r²SCAN gives Ag1 Ba1 Li1 S4 Si1 (I-4) an EFG tensor eigenvalue Vzz for S of 9.78 ×10²¹ V/m², a S quadrupolar asymmetry parameter ηQ of 0.45, a magnitude of CQ(S) of 16.4 MHz and a highest nuclear quadrupole resonance frequency of sulfur of 8.49 MHz.
r2SCAN+rVV10 gives Cr1 Rb2 S4 Zn1 (Fddd) an average net Bader charge per Rb atom of 0.84 e, an average net Bader charge per Zn atom of 0.87 e, an average net Bader charge per Cr atom of 1.36 e and an average net Bader charge per S atom of -0.98 e.
r²SCAN predicts that In1 S4 Y6 (Cmcm) has an intraband plasma frequency of 2.33 eV, an rms Fermi velocity ⟨v_F²⟩^(1/2) of 3.39 ×10⁵ m/s, a ρ·λ of 33.8 ×10⁻¹⁶ Ω m², a lowest Drude plasma frequency of 1.57 eV, a maximum plasma frequency of 2.68 eV and a resistivity × MFP along the best axis of 26.6 ×10⁻¹⁶ Ω m².
r²SCAN predicts that Pd4Zn3 (R-3) has a reflectivity for light of wavelength 450 nm of 52 %, a reflectivity for light of wavelength 550 nm of 56 %, a reflectivity for light of wavelength 633 nm of 59 % and a reflectivity for light of wavelength 650 nm of 60 %.
r2SCAN+U+rVV10 predicts that Ag1 Cl8 Na4 V1 (Cmmm) has a ΔHf of -1.70 eV atom⁻¹.
r²SCAN gives P1 Rh1 Y1 (I41md) a modulus of rigidity of 45.8 GPa, an elastic modulus (E) of 124 GPa, a Poisson's ratio ν of 0.35, a density ρ of 6.68 g/cm3, a B of 140 GPa and a universal anisotropy of 0.12.
r²SCAN predicts that As4 Fe1 La2 Pt3 (P-4m2) has a N(EF) of 0.46 per eV per atom.
Experimentally, Ga2 Nd1 Ni1 (Cmmm) has a volume of 19.02 Å³/atom (diffraction). r²SCAN predicts that Ga2 Nd1 Ni1 (Cmmm) has a mean atomic volume of 18.9 Å³/atom.
r²SCAN predicts that Lu1 Sn2 (Cmcm) has a ΔHf of -0.51 eV atom⁻¹.
r2SCAN+U predicts that Li2 Ni1 Np1 O6 (P1) has a saturation magnetization of 0.11 T.
r²SCAN gives Al3 B4 O12 Tb1 (R32) an EFG tensor eigenvalue Vzz for Al of -0.33 ×10²¹ V/m², an Al quadrupolar asymmetry parameter ηQ of 0.64, a magnitude of CQ(Al) of 1.17 MHz and a highest nuclear quadrupole resonance frequency of aluminum of 0.328 MHz.
r2SCAN+rVV10 predicts that PtC6N4H12Cl2 (P-1) has a number of electrons in occupied 1s states per H atom of 0.6, a centroid of the occupied H 1s PDOS (E_VBM = 0) of -5.44 eV, a number of electrons in occupied 3p states per Cl atom of 5.5 and a centroid of the occupied Cl 3p PDOS (E_VBM = 0) of -2.19 eV.